MS-B86bl gives Ag2Pd5Te [#107] a computed band-gap energy of 0.00 eV.
r²SCAN predicts that MnIr [#123] (applied [110]–[001] shear of +3.6%) (remark: doubtful: the result may have an error that comes from the set-up or the analysis) has a largest local spin magnetic moment μ_spin of 3.447 μB.
PBEsol gives Mn2Cr3GaS8 [R-3m] (remark: not the ground state) a unit cell dimension a of 7.061 Å, a cell parameter along the c axis of 17.38 Å, a ρ of 3.930 g/cm3 and an average nearest-neighbour interatomic distance of 2.357 Å.
PET-OMat-S (machine-learned potential) gives NiRhRu4 [#156] a C44 of 111.1 GPa, a Poisson's ratio (Voigt–Reuss–Hill average) of 0.284, a polycrystalline longitudinal elastic wave velocity vl of 6.197 km s⁻¹, a polycrystalline transverse sound velocity of 3.403 km s⁻¹ and a Debye characteristic temperature from elastic data of 475.3 K.
r²SCAN predicts that Ga2AlP3 [Cm] (at 2 GPa) has a V/N of 19.9 Å³/atom.
r²SCAN predicts that In2GaAs3 [P-4m2] has a V/N of 26.5 Å³/atom.
rVV10 predicts that C7H8N4Se [#4] (remark: doubtful: two programs disagree under rVV10) has a reciprocal of the direction-averaged inverse hole effective mass of 3.186 m₀.
r²SCAN predicts that Nb4W5 [I4/mmm] (+1.2% uniaxial strain along [110]) has a unit cell dimension a of 9.704 Å, a cell parameter along the c axis of 3.201 Å, a ρ of 14.22 g/cm3, an average nearest-neighbour interatomic distance of 2.751 Å, a shortest bond length from Nb to its first coordination sphere of 2.743 Å and a maximum distance from Nb to its first-shell neighbors of 3.345 Å.
OFR2 predicts that Ag3CuAl2 [Amm2] (remark: doubtful: it includes the strain energy of another functional's geometry) has a ΔHf of -0.07 eV atom⁻¹.
MACE-MPA-0 (machine-learned potential) predicts that Al4NiCoIr2 [#123] (remark: without LO-TO splitting) has a highest-frequency Γ mode without LO–TO splitting of 390 cm-1.
PBEsol gives Sn2Pd2Y [#139] a DOS near EF (about ±0.2 eV) of 0.531 states/eV per atom.
LAK gives MgCr4 [#87] (lattice fixed to that of Cr4Al) a DOS near EF (about ±0.2 eV) of 0.735 states/eV per atom.
PBEsol gives Ir2MnMg [#166] a ρ of 14.00 g/cm3, an average nearest-neighbour interatomic distance of 2.605 Å, a unit cell dimension a of 4.271 Å, a cell parameter along the c axis of 10.44 Å and an average distance from the Ir site to its 8 nearest neighbors of 2.614 Å.
r²SCAN+rVV10 gives HgCd3S2Se2 [#160] ((11-20) plane strained biaxially by +1.6%) a computed smallest direct gap of 0.441 eV.
r²SCAN+rVV10 gives ordered GeS0.25Se0.75 [#6] a shortest bond length from Se to its first coordination sphere of 2.549 Å and a maximum distance from Se to its first-shell neighbors of 2.569 Å.
PET-OMAD-S (machine-learned potential) gives GaIn5As4Sb2 [#156] a ΔHf of -0.13 eV atom⁻¹.
r²SCAN predicts that ordered Rb0.8K0.2H [#166] has a V/N of 26.1 Å³/atom.
HSE06+D3(BJ) gives C16H10ZnN4S4 [#5] ((010) plane strained biaxially by -1%) a computed band-gap energy of 3.61 eV.
r²SCAN gives CrBaS2 [#129] (+3% biaxial strain in (001), no Poisson relaxation) a magnetic moment of 1.00 μB/atom.
PBEsol predicts that Co3IrSc4 [#123] has a computed band-gap energy of 0.00 eV.
HSE06+D3 gives Sn2ZrS2Se4 [#8] (2 GPa) a V/N of 23.8 Å³/atom.
When unstrained VPd2 (Immm) is measured, the volume is 14.18 Å³/atom (diffraction). r²SCAN predicts that VPd2 [Immm] (-1% biaxial strain in the (010) plane) has a V/N of 14.0 Å³/atom.
r²SCAN gives Co5PtPdNi3 [Amm2] a magnetic moment of 1.26 μB/atom.
PBEsol gives CuPdPtMn [#216] (remark: not the ground state) a DOS near EF (about ±0.2 eV) of 0.372 states/eV per atom, a ⟨vF⟩ of 4.473 10⁵ m/s, a spin polarization near the Fermi level of 37.64 %, a modulus of rigidity (Hill average) of 51.99 GPa, a Hill-averaged Young's modulus of 142.8 GPa and a C11 of 203.8 GPa.